Computed values

| Compound | Space group | Case | Theory | Remark | Result | experiment |
|---|---|---|---|---|---|---|
| Ta7CrN8 | P-3m1, #164 | - | SevenNet-l3i5 (machine-learned potential) | - | volume 10.7 Å³ per atom | - |
| hexagonal Na3Bi | P6_3/mmc, #194 | - | HSEsol | - | computed smallest direct gap 0.218 eV | Na3Bi (P63/mmc): band gap 0.3 eV (film, 2 layers, 5 K, scanning tunnelling spectroscopy) |
| LiPdGa2 | Fm-3m, #225 | - | GGA-PBE | - | lowest optical phonon at the zone centre (negative if imaginary) 132.1 cm⁻¹ | - |
| ordered In0.5Ga0.5P | Cm, #8 | ε_[100] = +1.5%, uniaxial | GGA-PBEsol | - | electron effective mass 0.07 electron masses | In0.5Ga0.5P (alloy, F-43m): electron mass 0.092 m_e (film, optically detected cyclotron resonance) |
| AuAgHg2 | Pmm2, #25 | - | DFT-LDA | - | density of states at the Fermi level 0.336 states/eV per atom; mean Fermi velocity 11.20 10⁵ m/s | - |
| Hf4Ga3Al | Pmmm | - | GGA-PBEsol | - | formation energy -0.42 eV per atom | - |
| KLaRu2O6 | I-42m, #121 | ε_biax = +0.75% in the (001) plane | MACE-MPA-0 (machine-learned potential) | - | volume 12.6 Å³ per atom | - |
| InSbSe2 | I4/mcm, #140 | - | PBE+D3(BJ) | doubtful | density of states within about 0.2 eV of the Fermi level 0.184 states/eV per atom | - |
| CuAu-ordered Ga2PAs | P-4m2 | - | PET-MAD-S 1.6 (machine-learned potential) | - | volume 21.5 Å³ per atom | - |
| Al3Nb3C4 | P3m1, #156 | - | r²SCAN | - | formation energy 0.00 eV per atom | - |
| HfZrGe2O8 | C2/m, #12 | ε_[010] = +1.5%, uniaxial | GGA-PBE | - | lattice constant a 9.365 Å; lattice constant b 6.256 Å; lattice constant c 4.683 Å; density 6.575 g/cm³; mean distance to the nearest neighbour 1.963 Å; shortest distance from Hf to its first shell of neighbours 2.063 Å | - |
| NiSBr | - | sheet, on the lattice of CrSBr | DFT-LDA | - | mean distance to the nearest neighbour 2.277 Å; height between the outermost atoms 5.124 Å; mean distance from the Ni site to its 6 nearest neighbours 2.316 Å | - |